trigonal Hg6SSe4Te (space group P3m1); HSE03; computed band gap: 0.00 eV
rocksalt lead monotelluride, uniaxial [001] strain of +2%; optB88-vdW; volume: 37.5 Å³/atom [experiment: unstrained PbTe (Fm-3m): volume 33.61 Å³/atom (298 K, diffraction)]
monoclinic TiSnS2Se2 (space group P2/m); PBE+D3(BJ); density of states within about 0.2 eV of the Fermi level: 0.252 states/eV per atom
trigonal ordered Sn1.5Si0.5C (space group P3m1); r²SCAN+rVV10; density of states within about 0.2 eV of the Fermi level: 0.269 states/eV per atom
TaGe (space group F-43m); vdW-DF-cx; volume: 24.3 Å³/atom
Mg2SnBr6, 2D sheet; HSE06@PBE; ionization potential: 6.94 eV
trigonal Cu2CdSnO4 (space group P-3m1), +1% equibiaxial strain in (10-10); GGA-PBE; density of states within about 0.2 eV of the Fermi level: 0.407 states/eV per atom; spin polarisation near the Fermi level: -55.48 %; largest spin moment on one atom: 0.223 μB
orthorhombic SnGeSi2O8 (space group Imm2), uniaxial [010] strain of +0.5%; GGA-PBEsol; computed smallest direct gap: 2.523 eV